DFT results

r²SCAN predicts that hexagonal AgCuCa (No. 187) has a real part of the dielectric constant at a wavelength of 633 nm of -8.5 and an imaginary part of the dielectric constant at a wavelength of 633 nm of 9.5.
r²SCAN+rVV10 predicts that orthorhombic HfP2Se6 (No. 43) has an elastic tensor component C44 of 6.7 GPa, an elastic tensor component C55 of 0.0 GPa and an elastic tensor component C66 of 10.6 GPa.
r²SCAN gives monoclinic Tm2PrNa3S6 (No. 12) an energy separation between the two highest valence bands of 0.00 eV.
r²SCAN gives SrTiIr (P4/nmm) a principal component of the electric field gradient at the strontium site of 1.07 ×10²¹ V/m², an EFG asymmetry parameter η at the Sr site of 0.00, a Sr quadrupolar coupling constant CQ (absolute value) of 7.92 MHz, a highest-frequency Sr NQR line of 1.32 MHz, a principal component of the electric field gradient at the titanium site of 2.75 ×10²¹ V/m² and an EFG asymmetry parameter η at the Ti site of 0.00.
r²SCAN predicts that CaCu5-type Ir5Th has an interband part of Im ε(ω) at a photon energy of 0.5 eV of 133, an interband part of Im ε(ω) at a photon energy of 0.75 eV of 74, an interband part of Im ε(ω) at a photon energy of 1 eV of 60, an interband part of Im ε(ω) at a photon energy of 1.25 eV of 56, an interband part of Im ε(ω) at a photon energy of 1.5 eV of 43 and an interband part of Im ε(ω) at a photon energy of 2 eV of 20.
r²SCAN gives orthorhombic GaInZnSc (No. 47) a modulus of rigidity of 55.5 GPa, a Young's modulus of elasticity of 136 GPa, a Poisson coefficient of 0.22, a mass per unit volume of 6.65 g/cc, a bulk modulus of 81.0 GPa and an elastic anisotropy (universal index) of 0.02.
r²SCAN+U+rVV10 gives monoclinic TiLiRb2Cl6 (No. 12) an effective hole mass parallel to b of 34 m0 and an effective mass of holes at 9° to the c-axis of 38 m0.
r²SCAN+U gives monoclinic MnCo2Na2O6 (No. 12) a m*_DOS (electrons) of 3.2 m0, a conduction band effective density of states Nc at room temperature of 1.5e+20 per cm³, a ΔE to next CB (same spin) of 0.13 eV, an absolute energy difference between the majority- and minority-spin conduction band edges of 0.48 eV, a valence-band hole effective mass of 3.8 m0 and a valence band DOS mass of 6.4 m0.
r²SCAN predicts that low-temperature argyrodite SnAg8Se6 has a distance to the convex hull of 0.0 meV atom⁻¹, an atomisation energy per atom of 2.97 eV per atom, a mass per unit volume of 6.94 g/cc and an E_form (SOC) of -0.208 eV per atom. In the lab, it shows a density of 7.01 g/cm³ (298 K, directly measured density) and a formation enthalpy of -320 kJ/mol (from the EMF of concentration cells).
r²SCAN predicts that weberite-type Na2Te2O7 has a band gap pressure coefficient of 54.1 meV/GPa, a theoretical band-gap deformation potential dE_g/d ln V of -5.97 eV, a theoretical volume deformation potential of the minimum direct band gap of -6.24 eV and a bulk modulus of 111 GPa.
r²SCAN+U gives triclinic Co2ZnSbO6 (No. 1) an elastic tensor component C44 of 40.1 GPa, an elastic tensor component C55 of 37.0 GPa, an elastic tensor component C66 of 79.7 GPa, an elastic tensor component C14 of -13.1 GPa, an elastic tensor component C15 of -13.9 GPa and an elastic tensor component C16 of 10.3 GPa.
r²SCAN+rVV10 gives triclinic C20H18I4N4O2 (No. 2) a band gap pressure coefficient of -75.2 meV/GPa, a theoretical band-gap deformation potential dE_g/d ln V of 0.77 eV, a theoretical volume deformation potential of the minimum direct band gap of 0.72 eV and a bulk modulus of 10.3 GPa.
r²SCAN gives orthorhombic Ni7Pr2P4 (No. 31) a L* of 74, a CIELAB a* of 2, a CIELAB yellow-blue coordinate b* of 4 and a C*ab of 5.
r²SCAN predicts that orthorhombic Pd5SrSi2 (No. 71) has a bandwidth of hyperbolic dispersion of 0.00 eV and an average imaginary part of the interband relative permittivity (800–2500 nm) of 35.
r²SCAN+rVV10 predicts that Cs3TlO3 (C2/m) has a me* at 11° from [101] of 0.45 m0, an electron effective mass along b of 0.50 m0 and a me* at 6° from [10−1] of 0.69 m0.
r²SCAN predicts that tetragonal Ni3Fe (No. 123) has an interband part of Im ε(ω) at a photon energy of 0.5 eV of 44, an interband part of Im ε(ω) at a photon energy of 0.75 eV of 35, an interband part of Im ε(ω) at a photon energy of 1 eV of 27, an interband part of Im ε(ω) at a photon energy of 1.25 eV of 30, an interband part of Im ε(ω) at a photon energy of 1.5 eV of 29 and an interband part of Im ε(ω) at a photon energy of 2 eV of 24.